r2SCAN+rVV10 predicts that TlAsO2 in Pca21 has an atomic volume of 18.2 Å^3/atom. r²SCAN gives KAgSe in P4/nmm an atomic volume of 26.1 Å^3/atom. Experimentally, it has a volume of 25.84 Å³/atom (diffraction). r2SCAN+U predicts that ringwoodite (Mg2SiO4) has an atomic volume of 9.3 Å^3/atom. In experiments on it, the volume is 9.36 Å³/atom (diffraction). optB86b-vdW predicts that TaMoTe4 in Pmn21 has an atomic volume of 25.8 Å^3/atom. HSE predicts that ZrSnO4 in Cmmm has an atomic volume of 12.4 Å^3/atom. optB86b-vdW predicts that Ba2PtZn in R3m has an atomic volume of 35.9 Å^3/atom. r²SCAN predicts that TaRu2 in Pnma has an atomic volume of 15.0 Å^3/atom. r²SCAN predicts that Ca5Ni2As in I4/mcm has an atomic volume of 25.2 Å^3/atom. HSE predicts that Cd2TiO4 in P4322 has an atomic volume of 13.0 Å^3/atom. r²SCAN gives Mg3NF3 in Pm-3m an atomic volume of 10.6 Å^3/atom. In the lab, it shows a volume of 10.71 Å³/atom (diffraction). r²SCAN gives Hf6NiBi2 in P-62m an atomic volume of 21.3 Å^3/atom. HSE06+D3 gives HgIn4As4Se in R3m an atomic volume of 27.5 Å^3/atom. r²SCAN predicts that Bi3InTa4O16 in P1 has an atomic volume of 13.2 Å^3/atom. r²SCAN predicts that Na6OTe2 in P-3m1 has an atomic volume of 23.2 Å^3/atom. r2SCAN+rVV10 predicts that Ni3In2S2 in R-3m has an atomic volume of 15.8 Å^3/atom. r²SCAN predicts that Hf3CuN in Cmcm has an atomic volume of 15.8 Å^3/atom.